cubic CuNiScMg (F-43m) by DFT-LDA (remark: doubtful: it includes the strain energy of another functional's geometry) → formation energy -0.3 eV per atom
A15 Ta3Au (Pm-3n), Re substituting for Ta, 1 in 24 by HSE → substitution energy 0.0 eV
L21 Co₂FeGe, Sn_{Co}, 1 in 16 by optB88-vdW → density of states within about 0.4 eV of the Fermi level 1.150 states/eV per atom, spin polarisation near the Fermi level -65.21 %, net spin moment of the cell 41.24 μB, largest spin moment on one atom 2.778 μB
ε-dititanium nitride by r²SCAN → volume 12 Å³ per atom [measured: volume = 12.37 Å³/atom (diffraction)]
(010) orthorhombic CuY₂Mg₂ surface (Ibam), 13.5 Å film by HSE → calculated band gap 0.0 eV
orthorhombic RuCoTa (Imma) by PET-OMat-S (machine-learned potential) → formation energy -0.1 eV per atom
BaCuO2 (P3121) by PBEsol+DMFT → largest lasting moment of a d shell in the paramagnet 0.849 μB, largest instantaneous moment of a d shell 0.940 μB
monoclinic Zn₂AgSc₄Mg (C2/m) by r²SCAN → lattice constant a 8.367 Å, lattice constant b 4.824 Å, lattice constant c 8.382 Å, density 4.611 g/cm³, mean distance to the nearest neighbour 2.897 Å, mean distance from Mg to its 14 nearest neighbours 3.143 Å
(110) orthorhombic PdPt₂B surface (Cmcm), 9.7 Å film by r²SCAN → mean distance to the nearest neighbour 2.171 Å, distance between the film's outermost nuclei 8.445 Å, shortest distance between two atoms 2.103 Å
trigonal Ta₂ZrHfTe₈ (P-3m1), neutral V_{Ta}, 36-atom cell by vdW-DF → density of states within about 0.4 eV of the Fermi level 0.479 states/eV per atom
trigonal Cu₂NaKTe₂ (P-3m1) by r²SCAN → formation energy -0.7 eV per atom
(110) monoclinic AlAuMgCa surface (C2/m), 8.1 Å film by GGA-PBEsol → work function 4.0 eV
Pd8Si2P (C2/m), (110) surface, 3.9 Å film by HSEsol → density of states within about 0.2 eV of the Fermi level 0.369 states/eV per atom
(010) monoclinic Ga₄BNP₄ surface (Cm), 3.6 Å film by GGA-PBEsol → ionization potential 5.6 eV
orthorhombic zirconium tungstate (ZrW₂O₈) (Pmn2₁), Cl_{O} (site 4 of 6), 1 in 32 by r²SCAN → substitution energy 1.9 eV
(100) tetragonal Al₂Pd₅Y surface (I4/mmm), 10.2 Å film by BEEF-vdW → work function 4.5 eV